Calculated properties

wurtzite GaP / PET-MAD-S 1.6+D3(BJ) (machine-learned potential) / elastic tensor component C44: 41.48 GPa / Poisson's ratio (Hill): 0.244 / Vickers hardness H_V from an empirical formula: 7.703 GPa / longitudinal wave speed c_L in a polycrystal: 5.991 km s⁻¹ / v_t (polycrystal): 3.488 km s⁻¹ / elastic Debye temperature θ_D: 424.9 K [expt.: GaP (F-43m): Poisson's ratio 0.31 (single crystal), Knoop hardness 8.34 GPa, longitudinal speed of sound 6.3 km/s, transverse speed of sound 3.75 km/s; GaP (zincblende, F-43m): Debye temperature 468 K]
trigonal Sn2S3Se [P3m1] / PBE+D3(BJ) / effective mass of electrons: 0.34 mₑ
NbW2VSi5 [Cm] / PET-OMat-S (machine-learned potential) / K_0: 194 GPa
tetragonal Zr2LaNaO6 [I-42m], (001) biaxial strain, ε = +1% / PET-MAD-S 1.6+D3(BJ) (machine-learned potential) / strain-induced change in total energy: 2.460 meV per atom / direction-averaged in-plane stress σ_ip (positive for tension): 2.880 GPa
monoclinic GaSb3SeTe5 [Pm], at the lattice parameters of InSb3SeTe5 / HSE06 (remark: doubtful: the gap is so narrow that the bands may be crossed or inverted) / calculated minimum vertical band gap: 0.487 eV
CdHgZn6S8 [P3m1] / PBEsol / length of lattice vector a: 3.857 angstrom / cell parameter along the c axis: 25.59 angstrom / mass per unit volume: 4.846 g/cc / mean NN distance: 2.351 angstrom / distance from cadmium to the closest atom in its first coordination shell: 2.471 angstrom / largest Cd–ligand distance in the first coordination shell: 2.493 angstrom
monoclinic MoCrB8 [C2/m], (010) biaxial strain, ε = +1% / PET-OMat-S (machine-learned potential) / V/N: 8.1 Å3/atom
triclinic Ag2H6SeSO10 [P1], at the lattice parameters of Na2H6SeSO10 / rev-vdW-DF2 / calculated VBM–CBM gap: 1.47 eV
monoclinic TaW2HfSi4 [Pm] / LDA / N(E) within ~0.4 eV of E_F: 0.497 states/eV per atom
ZrSnS4, sheet, +1.6% uniaxial strain in its plane, at right angles to a shortest lattice vector / rev-vdW-DF2 / E_vac − E_VBM: 6.69 eV
rhombohedral Al2CTe [R3m], uniaxial [1-100] strain of -3%, laterally clamped / PBEsol / strain-induced change in total energy: 7.910 meV per atom / uniaxial tensile stress (negative in compression): -4.324 GPa
Si7C3Ge4 [Imm2], at 5 GPa / PBEsol / largest Ge–ligand distance in the first coordination shell: 2.308 angstrom / relative volume variation: -3.838 %
orthorhombic V2SiGe [Pmmm] / PET-OMAD-S (machine-learned potential) / formation energy from the elements: -0.26 eV/atom
rhombohedral SnZnO3 [R32], P = 5 GPa / PBEsol / calculated minimum vertical band gap: 1.317 eV [expt.: SnZnO3 (R-3) at ambient pressure: band gap 3.7 eV (powder, optical absorption)]
trigonal ZrHfS3Se [P3m1], (0001) biaxial strain, ε = +2.4% / PBE+D3(BJ) (remark: without LO-TO splitting) / highest optical phonon frequency at Γ: 315 cm-1
rock-salt NaF [Fm-3m], (111) biaxial strain, ε = +1.5% / SCAN / calculated minimum vertical band gap: 6.900 eV [expt.: unstrained NaF (Fm-3m): band gap 11.5 eV (approximate)]
orthorhombic NbCrS4 [Cmmm], +1% uniaxial strain parallel to [001] / PBEsol / V/N: 18.4 Å3/atom
orthorhombic SnSiO4 [Cmmm], at the lattice parameters of SnGeO4 / PBE / K_0: 127 GPa
tetragonal BaLi4Se2I2 [P4/mmm] / PBE+D3 / formation energy from the elements: -1.45 eV/atom
δ′-Ti2N / PBEsol / length of lattice vector a: 4.108 angstrom / cell parameter along the c axis: 8.775 angstrom / mass per unit volume: 4.923 g/cc / mean NN distance: 2.031 angstrom / distance from titanium to the closest atom in its first coordination shell: 2.031 angstrom / largest Ti–ligand distance in the first coordination shell: 2.060 angstrom [expt.: a = 4.198, c = 8.591 Å (delta', ThSi2 type, 298 K, composition about 38 at.% N); Ti2N (P42/mnm): density 4.913 g/cm³ (X-ray density)]
rhombohedral LiHF2 [R-3m] / PBEsol / low-frequency dielectric constant: 7.3
MgCdSn2O6 [R3] / revPBE+D3(BJ) / calculated minimum vertical band gap: 1.701 eV
trigonal Al2GaPAs2 [P3m1], +0.75% uniaxial strain parallel to [0001] / PET-MAD-S 1.6 (machine-learned potential) / V/N: 22.1 Å3/atom
CaPbZrTiO6 [Pm], +2% biaxial strain in the (010) plane / SCAN (remark: doubtful) / effective mass of electrons: 1.18 mₑ